{"compound": "CsMnCl3", "space_group": "R-3m, No. 166", "method": "HSE06", "remark": "not the ground state", "theoretical energy gap [eV]": 4.10}
{"compound": "GdCo2Ni2B", "space_group": "Cmm2", "method": "PBE+U", "maximum local spin moment [μ_B]": 6.950}
{"compound": "Sc4N3F3", "space_group": "C2, No. 5", "method": "PBEsol", "directional harmonic mean hole mass ⟨1/mh*⟩⁻¹ [m0]": 2.493}
{"compound": "pyrochlore In2Ge2O7", "system": "-1.2% uniaxial strain parallel to [111]", "method": "HSE06@PBE", "theoretical Eg^dir [eV]": 2.766, "lab value": "unstrained In2Ge2O7 (C2/m): band gap = 4.43 eV"}
{"compound": "ThAu", "space_group": "Cmcm, No. 63", "system": "(001) plane strained biaxially by +1.5%", "method": "r2SCAN", "atomic volume [Å3/atom]": 26.4}
{"compound": "CsCl-type CoSi", "space_group": "Pm-3m, No. 221", "method": "SevenNet-l3i5 (machine-learned potential)", "formation energy from the elements [eV/atom]": -0.44, "lab value": "CoSi (FeSi type, P213): formation enthalpy = -24 kcal/mol"}
{"compound": "δ2-MoN", "system": "+3% uniaxial strain parallel to [11-20]", "method": "PBEsol", "atomic volume [Å3/atom]": 9.9, "lab value": "unstrained MoN (P63mc): volume = 10.01 Å³/atom (diffraction)"}
{"compound": "Ti2GeSi3", "space_group": "C222, No. 21", "system": "-1.2% uniaxial strain parallel to [001]", "method": "MACE-MPA-0 (machine-learned potential)", "E(ε) − E(0) [meV/atom]": 1.580, "axial stress under uniaxial loading (tensile positive) [GPa]": -2.894}
{"compound": "TaSiGe2", "space_group": "P-4m2, No. 115", "method": "SCAN", "density of states within about 0.2 eV of the Fermi energy [states/eV per atom]": 0.725}
{"compound": "LiAlTe2", "space_group": "R3m, No. 160", "method": "rev-vdW-DF2", "remark": "without LO-TO splitting", "highest optical phonon frequency at Γ [cm^-1]": 404}
{"compound": "Li2BiAsCl12", "space_group": "P-1, No. 2", "method": "r2SCAN+SOC", "remark": "doubtful", "directional harmonic mean hole mass ⟨1/mh*⟩⁻¹ [m0]": 5.633}
{"compound": "MnSbO2F2", "space_group": "C2/c, No. 15", "method": "PBE+U", "a-axis length [Å]": 11.71, "b-axis length [Å]": 5.154, "c-axis length [Å]": 5.700, "lattice parameter β (conventional cell) [degrees]": 104.0}
{"compound": "SiP2O7", "space_group": "P6_3/m, No. 176", "system": "(0001) plane strained biaxially by +3%", "method": "PBEsol", "a-axis length [Å]": 4.881, "c-axis length [Å]": 11.96, "crystal density [g cm⁻³]": 2.719, "average nearest-neighbour interatomic distance [Å]": 1.552, "minimum first-shell distance around O [Å]": 1.522, "distance from O to its farthest first-shell neighbor [Å]": 1.569, "lab value": "unstrained SiP2O7 (AIII, monoclinic, P21/c): density = 3.046 g/cm³ (single crystal, X-ray density, X-ray diffraction)"}
{"compound": "lithium niobate-type ZnGeO3", "system": "(10-10) plane strained biaxially by +2%", "method": "PBEsol", "atomic volume [Å3/atom]": 9.8}
{"compound": "In2Si2O7", "space_group": "C2/m", "system": "+2% biaxial strain in the (001) plane, other dimensions held", "method": "PBE", "E(ε) − E(0) [meV/atom]": 9.534, "mean in-plane stress (negative in compression) [GPa]": 5.824}
{"compound": "Zn2GaAl3O8", "space_group": "Cm, No. 8", "system": "(001) plane strained biaxially by +1.5%", "method": "HSE06@PBE", "theoretical Eg^dir [eV]": 3.891}
{"compound": "InAl2N3", "space_group": "P3m1, No. 156", "system": "-4.5% (0001) biaxial strain, out-of-plane dimension fixed", "method": "WC", "theoretical energy gap [eV]": 1.07}
{"compound": "hexagonal diamond (C)", "system": "(0001) plane strained biaxially by -1%", "method": "rSCAN", "conduction-band effective mass [m0]": 0.37, "lab value": "unstrained C (diamond, Fd-3m): electron mass = 0.386 m_e (single crystal, conductivity, time-resolved cyclotron resonance)"}
{"compound": "CdPbS2", "space_group": "P4/mmm, No. 123", "system": "cell parameters taken from MgPbS2", "method": "PBE", "average nearest-neighbour interatomic distance [Å]": 2.843, "mean bond length between the Cd site and its 6 nearest neighbours [Å]": 2.850}
{"compound": "Hf5NbC3N3", "space_group": "P3m1", "method": "PBE", "density of states within about 0.4 eV of the Fermi energy [states/eV per atom]": 0.256}
{"compound": "La3YO6", "space_group": "P3m1, No. 156", "system": "-1% uniaxial strain parallel to [1-100]", "method": "PBE", "remark": "doubtful", "directional harmonic mean hole mass ⟨1/mh*⟩⁻¹ [m0]": 2.305}
{"compound": "Pb3Ti2O7", "space_group": "I4/mmm", "method": "PBEsol", "theoretical energy gap [eV]": 1.42}
{"compound": "MnFe2", "space_group": "P-3m1, No. 164", "system": "(10-10) plane strained biaxially by -1.5%", "method": "PBEsol", "density of states within about 0.2 eV of the Fermi energy [states/eV per atom]": 1.261, "mean Fermi speed [10⁵ m/s]": 2.721, "spin polarisation in the vicinity of the Fermi level [%]": 50.20, "maximum local spin moment [μ_B]": 2.045}
{"compound": "PtSi", "space_group": "P6_3mc, No. 186", "method": "rSCAN", "density of states within about 0.2 eV of the Fermi energy [states/eV per atom]": 0.306, "mean Fermi speed [10⁵ m/s]": 9.791}